Computed values

Compound	Space group	Case	experimental value	Theory	Remark	Result
Cd2Zn3Se4Te	R3m	-	-	r²SCAN	-	directionally averaged hole effective mass (harmonic mean) 0.277 m₀
Mg4GaSn	P4/mmm	-	-	GGA-PBEsol	-	basal-plane ρλ 17.90 10⁻¹⁶ Ω m²; product of resistivity and electron mean free path along the c direction 18.40 10⁻¹⁶ Ω m²; ν_VRH 0.239; polycrystalline longitudinal sound velocity 4.915 km/s; v_t (polycrystal) 2.877 km/s; Debye temperature from elastic constants 329.6 K
ZnVNb6	I4/mmm	-	-	r²SCAN	-	D(E) averaged from about 0.2 eV below to about 0.2 eV above E_F 1.177 states/eV per atom
stannite silver zinc tin sulfide	-	-	-	PET-OMAD-S+D3(BJ) (machine-learned potential)	-	volume 21.5 A^3/atom
SrRuP	P4/nmm	-	-	GGA-PBEsol	-	compression modulus 44 GPa
PdCo2Sn4	R-3m	-	-	LDA	-	D(E) averaged from about 0.2 eV below to about 0.2 eV above E_F 0.607 states/eV per atom
Hg3STe2	Imm2	-	-	LDA	doubtful: it includes the strain energy of another functional's geometry	formation energy -0.17 eV per atom
ordered In0.4Al0.6P0.8As0.2	R3m	-	-	HSE06	-	volume 23.0 A^3/atom
Co3Ag3Se5S	Cm	-	-	r²SCAN+rVV10	-	formation energy -0.27 eV per atom
HfCdAg2Se2Te2	Fmm2	-	-	PET-OMAD-S (machine-learned potential)	-	minimum optical phonon frequency ω_min at the Γ point (imaginary modes negative) 25.61 cm-1
CaCu5-type Pt5Sr	-	(10-10)-plane biaxial strain: +1.2%	unstrained Pt5Sr (P6/mmm): volume 18.35 Å³/atom (diffraction)	HSE06	-	volume 18.8 A^3/atom
2H-copper aluminum oxide	-	under biaxial strain of +1.6% in the (10-10) plane, other dimensions fixed	unstrained CuAlO2 (delafossite 3R, R-3m): highest zone-centre phonon 773 cm⁻¹ (powder, 300 K, Raman spectroscopy)	r²SCAN	without LO-TO splitting	highest phonon wavenumber at q = 0 (without LO–TO splitting) 833 cm-1
Cu2HgCl3I	P1	-	-	GGA-PBEsol	-	compression modulus 22 GPa
PdCoAs	F-43m	in the RuPdAs lattice	-	PBEsol+DMFT	-	largest persistent d-electron local moment in the paramagnet 0.463 μB; largest equal-time local magnetic moment of any d shell 1.537 μB; quasiparticle mass enhancement factor m*/m_b 1.676
Fe5Mn3	R32	-	-	HSE06	-	minimum optical phonon frequency ω_min at the Γ point (imaginary modes negative) -786.5 cm-1
Ga2PtRhTi2	P-6m2	(0001)-plane biaxial strain: +2.4%	-	SevenNet-l3i5 (machine-learned potential)	without LO-TO splitting	highest phonon wavenumber at q = 0 (without LO–TO splitting) 211 cm-1